Computed values

Compound & Space group & System & lab value & Method & Remark & Result \\
\hline
CrFe2 & Fmmm & - & - & PBEsol & not the ground state & lattice constant a 2.833 Å; lattice constant b 3.887 Å; lattice constant c 11.83 Å; density 8.345 g/cm³; mean distance to the nearest neighbour 2.405 Å; shortest distance between two atoms 2.405 Å \\
InAlS3 & R-3 & chlorine on the sulfur site, 1 of 18 replaced & - & PBE & - & lattice constant a 6.370 Å; lattice constant c 17.53 Å; mean distance from the doped site to its 4 nearest neighbours 2.768 Å; change in volume per atom 2.134 % \\
ScInN2 & R-3m & titanium on the indium site, +1.6% biaxial strain in the (0001) plane (cubic {111}), 7.69% Ti substitution & - & PBEsol & - & lattice constant a 3.300 Å; lattice constant c 15.35 Å; mean distance from the doped site to its 6 nearest neighbours 2.210 Å; change in volume per atom -0.425 % \\
Ir4ZnAlB4 & C2/m & - & - & PBEsol & - & lattice constant a 12.61 Å; lattice constant b 2.907 Å; lattice constant c 6.242 Å \\
Ce2ZrS6 & P-3m1 & - & - & PBEsol & - & lattice constant a 4.591 Å; lattice constant c 10.59 Å \\
GaAlPAs & R3m & germanium on the aluminum site, 1 of 7 replaced & - & r2SCAN & - & lattice constant a 3.934 Å; lattice constant c 19.39 Å; mean distance from the doped site to its 4 nearest neighbours 2.435 Å; change in volume per atom 0.422 % \\
Ga5BP6 & P3m1 & C substituting for P (site 3 of 6), 1 in 18 & - & r2SCAN & - & lattice constant a 3.696 Å; lattice constant c 18.52 Å; mean distance from the doped site to its 4 nearest neighbours 1.998 Å; change in volume per atom -2.964 % \\
LaSe & - & (110) film, about 8 Å thick & - & PBEsol & - & lattice constant a 4.257 Å; lattice constant b 6.020 Å; mean distance to the nearest neighbour 2.948 Å; height between the outermost atoms 6.539 Å \\
TiTaCo8Cu2 & R3m & gold on the cobalt site (site 4 of 4), 4.17% Au substitution & - & PBEsol & - & lattice constant a 4.608 Å; lattice constant c 22.92 Å; mean distance from the doped site to its 6 nearest neighbours 2.450 Å; change in volume per atom 2.087 % \\
Rh2Bi & Fm-3m & - & - & r2SCAN & - & lattice constant a 6.165 Å \\
HfTiZr2O8 & Fmm2 & niobium on the zirconium site, 1 of 4 replaced & - & PBE & - & lattice constant a 7.157 Å; lattice constant b 7.126 Å; lattice constant c 10.50 Å; mean distance from the doped site to its 4 nearest neighbours 1.969 Å; change in volume per atom -0.607 % \\
14H-CdI2 & P3m1 & - & a = 4.24, c = 54.68 Å (diffraction); CdI2 (α, hexagonal): density 5.67 g/cm³ (303 K) & PBE+D3(BJ) & - & lattice constant a 4.245 Å; lattice constant c 47.66 Å; density 5.724 g/cm³; mean distance to the nearest neighbour 3.001 Å; mean spacing of the layers 6.808 Å \\
IrNiCuAl3 & P4mm & - & - & PBE & - & lattice constant a 2.978 Å; lattice constant c 8.835 Å; density 8.382 g/cm³; mean distance to the nearest neighbour 2.553 Å; shortest distance between two atoms 2.514 Å \\
In3PAsSb & P3m1 & - & - & PBEsol & - & lattice constant a 4.356 Å; lattice constant c 10.71 Å \\
WC-type TaC & P-6m2 & oxygen on the carbon site, 1 of 18 replaced & - & PBEsol & - & lattice constant a 3.020 Å; lattice constant c 2.865 Å; mean distance from the doped site to its 6 nearest neighbours 2.303 Å; change in volume per atom -0.230 % \\
Sn2NBr & Pmn21 & - & - & PBE+D3(BJ) & - & lattice constant a 3.636 Å; lattice constant b 10.87 Å; lattice constant c 4.644 Å; density 5.992 g/cm³; mean distance to the nearest neighbour 2.386 Å; mean spacing of the layers 10.87 Å \\
PtNi3 & Cmmm & - & - & PBEsol & - & lattice constant a 5.090 Å; lattice constant b 7.091 Å; lattice constant c 2.607 Å; density 13.10 g/cm³; mean distance to the nearest neighbour 2.542 Å; mean distance from Ni to its 12 nearest neighbours 2.553 Å \\
Ga3AlN2P2 & Cm & oxygen on the nitrogen site (next to 4 Ga), 1 of 8 replaced & - & r2SCAN & - & lattice constant a 11.62 Å; lattice constant b 3.561 Å; lattice constant c 6.078 Å; mean distance from the doped site to its 4 nearest neighbours 2.115 Å; change in volume per atom 0.917 % \\
GeSi2N4 & I41/amd & - & - & r2SCAN & - & lattice constant a 5.578 Å; lattice constant c 7.887 Å \\
ScIn3AlN5 & R3m & C substituting for N (site 5 of 5), 1 in 15 & - & PBEsol & - & lattice constant a 3.444 Å; lattice constant c 41.83 Å; mean distance from the doped site to its 4 nearest neighbours 2.141 Å; change in volume per atom 0.750 % \\
HfMoN2 & P-6m2 & - & - & r2SCAN & - & lattice constant a 3.619 Å; lattice constant c 4.432 Å \\
In2Ga2AlP5 & Cm & Zn substituting for Ga (site 1 of 2), 1 in 6 & - & r2SCAN & - & lattice constant a 6.890 Å; lattice constant b 3.981 Å; lattice constant c 16.47 Å; mean distance from the doped site to its 4 nearest neighbours 2.393 Å; change in volume per atom -0.274 % \\
ThOSe & P4/nmm & S substituting for Se, 1 in 8 & - & r2SCAN & - & lattice constant a 4.030 Å; lattice constant c 7.043 Å; mean distance from the doped site to its 13 nearest neighbours 3.241 Å; change in volume per atom -0.817 % \\
Fe2Co3Al & P4/mmm & - & - & PBE & - & lattice constant a 2.854 Å; lattice constant c 8.531 Å; density 7.538 g/cm³; mean distance to the nearest neighbour 2.453 Å; mean distance from Al to its 8 nearest neighbours 2.502 Å \\
corundum-type In2O3 & R-3c & - & a = 5.487, c = 14.51 Å (α, corundum), density 7.3115 g/cm³ (α, corundum) & PBE & - & lattice constant a 5.566 Å; lattice constant c 14.73 Å; density 7.000 g/cm³; mean distance to the nearest neighbour 2.152 Å; shortest distance between two atoms 2.152 Å \\
PtIrSi2 & Pmn21 & - & - & PBEsol & - & lattice constant a 3.536 Å; lattice constant b 5.421 Å; lattice constant c 6.019 Å; density 12.76 g/cm³; mean distance to the nearest neighbour 2.400 Å; shortest distance between two atoms 2.399 Å \\
MgAg2Al & Fm-3m & - & - & PBE & - & lattice constant a 6.519 Å; density 6.401 g/cm³; mean distance to the nearest neighbour 2.823 Å; shortest distance between two atoms 2.823 Å \\
In5GaS6 & - & 2D form & - & PBEsol & - & lattice constant a 6.578 Å; height between the outermost atoms 5.061 Å \\
AgCu2Sn2 & C2/m & - & - & PBEsol & - & lattice constant a 8.753 Å; lattice constant b 3.333 Å; lattice constant c 6.858 Å; density 8.888 g/cm³; mean distance to the nearest neighbour 2.638 Å; β of the conventional cell 118.1 ° \\
RbKTl4Bi2 & R-3m & tin on the bismuth site, 25% Sn substitution & - & PBEsol & - & lattice constant a 5.651 Å; lattice constant c 27.58 Å; mean distance from the doped site to its 8 nearest neighbours 3.432 Å; change in volume per atom -1.557 % \\
Zn2SeS & P-4m2 & As substituting for S, 1 in 8 & - & r2SCAN & - & lattice constant a 3.920 Å; lattice constant c 5.532 Å; mean distance from the doped site to its 4 nearest neighbours 2.390 Å; change in volume per atom 0.770 % \\
WO3 & P-421m & - & - & PBE & - & lattice constant a 7.650 Å; lattice constant c 3.923 Å \\